1. tetragonal bismuth chloride oxide: rev-vdW-DF2 cell volume per atom 18.8 Å^3/atom; vs experimental value: volume = 18.59 Å³/atom (diffraction)
2. cadmium gallate (CdGa2O4) (space group No. 111), +2.4% biaxial strain in the (001) plane: r²SCAN0 calculated direct band gap 4.088 eV; vs experimental value: unstrained CdGa2O4 (Fd-3m): band gap = 3.5 eV (powder, diffuse reflectance)
3. Ca2HgCuP2 (space group No. 187): DFT (PBEsol) enthalpy of formation -0.63 eV atom⁻¹
4. Sr5MgSe4S2 (space group No. 12): evGW@r²SCAN calculated VBM–CBM gap 4.11 eV
5. Hg2Zn3Se4Te (space group No. 160), at 4 GPa: DFT (r2SCAN) (remark: without LO-TO splitting) ω_max(Γ) 250 cm-1
6. Cd5S4Te (space group No. 82): DFT (r2SCAN) (remark: without LO-TO splitting) ω_max(Γ) 283 cm-1
7. Mg2GeSn (space group I4/mmm): SCAN+rVV10 enthalpy of formation -0.13 eV atom⁻¹
8. Cs2CoCl4F2 (space group No. 139): DFT (PBEsol) (remark: doubtful) enthalpy of formation -1.61 eV atom⁻¹
9. GaAl3P2Sb2 (space group No. 115): DFT (PBEsol) (remark: without LO-TO splitting) ω_max(Γ) 397 cm-1
10. HfPtNiGa (space group No. 187): DFT (PBEsol) single-crystal elastic constant C33 319.7 GPa, single-crystal elastic constant C44 65.56 GPa, Poisson's ratio (Hill) 0.334, aggregate compressional wave velocity VP 4.552 km/s, speed of sound (shear waves, polycrystal) 2.271 km/s, Debye temperature (elastic) 304.5 K
11. silver aluminium sulfide (AgAlS2) (space group No. 166), -1.2% uniaxial strain along [1-100]: hybrid DFT (HSE06) cell volume per atom 19.6 Å^3/atom; vs experimental value: unstrained AgAlS2 (P3m1): volume = 18.14 Å³/atom (diffraction)
12. Pt3Au2Cu (space group No. 164), -0.5% uniaxial strain along [1-100]: DFT (r2SCAN) (remark: without LO-TO splitting) ω_max(Γ) 240 cm-1
13. CaHOF (space group R3m), +0.8% biaxial strain in the (0001) plane: vdW-DF3-opt2 cell volume per atom 13.7 Å^3/atom
14. Mg2Cd3SeTe4 (space group No. 160), +2.4% biaxial strain in the (10-10) plane: hybrid DFT (HSE06) length of lattice vector c 56.92 Å, theoretical density 4.743 g/cm3, average nearest-neighbor distance 2.768 Å, d_min(Cd–first shell) 2.735 Å, largest Cd–ligand distance in the first coordination shell 2.873 Å, out-of-plane strain normal to (10-10) -2.245 %
15. Ru4Zn2GaGe (space group No. 123): SevenNet-l3i5 (machine-learned potential) single-crystal elastic constant C44 48.12 GPa, Poisson's ratio (Hill) 0.388, aggregate compressional wave velocity VP 4.965 km/s, speed of sound (shear waves, polycrystal) 2.125 km/s, Debye temperature (elastic) 297.0 K
16. CaCuO2 (space group P4/mmm), -0.8% biaxial strain in the (110) plane: MS2 cell volume per atom 11.5 Å^3/atom
17. ZnTiPt6 (space group No. 123): SevenNet-0 (machine-learned potential) (remark: without LO-TO splitting) ω_max(Γ) 170 cm-1
18. SnGeO4 (space group No. 65), -1.5% biaxial strain in the (001) plane: DFT (PBEsol) calculated direct band gap 1.086 eV
19. CdIn4As4Se (space group R3m): HISS calculated direct band gap 0.684 eV
20. TaNbMo8 (space group No. 65): DFT (r2SCAN) (remark: without LO-TO splitting) ω_max(Γ) 270 cm-1
21. WNi2 (space group No. 191): rMS-RPBEl cell volume per atom 12.1 Å^3/atom
22. CdZn3S4 (space group No. 160), at 1.5 GPa: hybrid DFT (HSE06) calculated direct band gap 2.750 eV; vs experimental value: Cd0.25Zn0.75S (alloy, P63mc): band gap = 3.2 eV (film, optical absorption)
23. K2CdGeSe4 (space group No. 121): MGGAC average electron effective mass 0.51 m0
24. LaYPt2 (space group No. 38): HISS density of states N(E) averaged over approximately EF ± 0.2 eV 0.531 states/eV per atom, avg. Fermi velocity vF 5.572 10⁵ m/s, Hill-averaged shear modulus GH 31.19 GPa, VRH-averaged elastic modulus E 84.45 GPa, Poisson's ratio (Hill) 0.354, aggregate compressional wave velocity VP 3.578 km/s